{"formula": "Al2 Ga2 N5 Sb1", "sg": "No. 160", "xc": "TM", "volume [A^3/atom]": 11.9}
{"formula": "N2 Nb1 V1", "sg": "No. 44", "case": "+2.4% uniaxial deformation along [001]", "xc": "PBEsol", "volume [A^3/atom]": 9.7}
{"formula": "As3 In5 N2", "sg": "No. 44", "xc": "PBEsol", "volume [A^3/atom]": 22.2}
{"formula": "Au1 Ga1 O2", "sg": "No. 166", "xc": "HSE06", "volume [A^3/atom]": 12.0}
{"formula": "Ta5 Zr1", "sg": "No. 65", "xc": "rev-vdW-DF2", "volume [A^3/atom]": 18.6}
{"formula": "ordered Mg0.25Hg0.75Se0.25Te0.75", "sg": "No. 160", "xc": "HSE06", "volume [A^3/atom]": 33.4}
{"formula": "strontium orthostannate", "sg": "No. 64", "case": "(100) biaxial strain, ε = -1%", "xc": "mBEEF", "volume [A^3/atom]": 14.9}
{"formula": "O6 Ru2 Sr1", "sg": "No. 162", "case": "(10-10) biaxial strain, ε = +1.6%", "xc": "optB88-vdW", "volume [A^3/atom]": 14.1}
{"formula": "As1 Cd1 Ga1 O1", "sg": "No. 160", "xc": "PBEsol", "volume [A^3/atom]": 19.3}
{"formula": "Cl5 Nb1 Rb2 Se1", "sg": "No. 107", "xc": "optB88-vdW", "volume [A^3/atom]": 28.3}
{"formula": "Al1 Ba1 Sr2", "sg": "No. 99", "xc": "LDA", "volume [A^3/atom]": 40.0}
{"formula": "aluminum monoxycarbide", "sg": "No. 166", "case": "(10-10) biaxial strain, ε = +1.5%", "xc": "PBEsol", "volume [A^3/atom]": 10.2}
{"formula": "Co1 Ni1 O2", "sg": "No. 166", "case": "(0001) biaxial strain, ε = +1.2%", "xc": "optB88-vdW", "volume [A^3/atom]": 9.8}
{"formula": "As1 Cl5 Fr2", "sg": "No. 107", "case": "(001) biaxial strain, ε = -0.75%", "xc": "PET-MAD-S 1.6 (machine-learned potential)", "volume [A^3/atom]": 34.4}
{"formula": "zinc sulfide", "sg": "No. 186", "case": "(0001) biaxial strain, ε = +3%", "experiment": "unstrained ZnS (16-layer polytype, P63mc): volume = 19.78 Å³/atom (diffraction)", "xc": "r2SCAN+D3(BJ)", "volume [A^3/atom]": 20.1}
{"formula": "half-Heusler TiCoAs", "case": "external pressure of 8 GPa", "xc": "LDA", "volume [A^3/atom]": 13.3}